Calculations on Zr6NO (space group P-31c, no. 163) with r2SCAN yield an a-axis lattice constant of 5.660 Å and a c-axis lattice parameter of 10.46 Å.
Calculations on Zn substituting for Mn in CrMnPd6 (space group P4/mmm) (1 in 4) with r2SCAN yield an a-axis lattice constant of 3.893 Å, a c-axis lattice parameter of 7.791 Å, an average bond length at the dopant site (12 nearest neighbors) of 2.749 Å and a ΔV_atom/V_atom of -0.233 %.
As measured, Ta5B2Ge (I4/mcm) has a = 6.239, c = 11.578 Å. With r2SCAN, we obtain for T2-phase Ta5B2Ge an a-axis lattice constant of 6.247 Å and a c-axis lattice parameter of 11.61 Å.
Calculations on Ga substituting for In (6-fold site) in Ni2Ag2In5Bi (space group P3m1) (1 in 15) with r2SCAN yield an a-axis lattice constant of 4.501 Å, a c-axis lattice parameter of 11.93 Å, an average bond length at the dopant site (6 nearest neighbors) of 2.615 Å and a ΔV_atom/V_atom of -1.050 %.
With r2SCAN, we obtain for vanadium incorporated on the In sublattice in rock-salt indium monoselenide (x_V = 6.25%) an a-axis lattice constant of 5.837 Å, an average bond length at the dopant site (6 nearest neighbors) of 2.698 Å and a ΔV_atom/V_atom of -1.217 %.
Calculations on AuCu4Zn4 (space group I4/mmm, no. 139) with r2SCAN yield an a-axis lattice constant of 7.920 Å and a c-axis lattice parameter of 3.762 Å.
With HSE06, we obtain for Cs3TeO3F3 (space group R3, no. 146) an a-axis lattice constant of 6.778 Å and a c-axis lattice parameter of 16.62 Å.
As measured, Cs2UO2Cl4 (C2/m) has a = 11.929, b = 7.704, c = 5.816 Å (X-ray diffraction, on the paper's own axes). Calculations on Cs2UO2Cl4 (dicesium uranyl tetrachloride) (space group C2/m, no. 12) with PBEsol yield an a-axis lattice constant of 11.87 Å, a cell length b of 7.606 Å, a c-axis lattice parameter of 5.814 Å and a β angle of the conventional unit cell of 101.0 °.
Calculations on N incorporated on the O sublattice in BaSrCa2Sb2O (space group I4mm, no. 107) (substitution level 1/5) with r2SCAN yield an a-axis lattice constant of 4.846 Å, a c-axis lattice parameter of 17.49 Å, an average bond length at the dopant site (5 nearest neighbors) of 2.442 Å and a ΔV_atom/V_atom of 0.317 %.
With r2SCAN+D3(BJ), we obtain for Ge incorporated on the C sublattice in Y2CBr2 (space group R-3m, no. 166) (substitution level 1/7) an a-axis lattice constant of 3.802 Å, a c-axis lattice parameter of 29.18 Å, an average bond length at the dopant site (6 nearest neighbors) of 2.752 Å and a ΔV_atom/V_atom of 2.980 %.
Calculations on Pb incorporated on the Al sublattice in Cu2Al2S3Se (space group C2, no. 5) (substitution level 1/8) with r2SCAN yield an a-axis lattice constant of 12.10 Å, a cell length b of 5.407 Å, a c-axis lattice parameter of 5.410 Å, an average bond length at the dopant site (4 nearest neighbors) of 2.683 Å and a ΔV_atom/V_atom of 3.404 %.
With PBEsol, we obtain for Nb incorporated on the Pb sublattice in Ni2PbPtO6 (space group R3, no. 146) (substitution level 1/4) an a-axis lattice constant of 5.197 Å, a c-axis lattice parameter of 13.94 Å, an average bond length at the dopant site (6 nearest neighbors) of 2.048 Å and a ΔV_atom/V_atom of -1.159 %.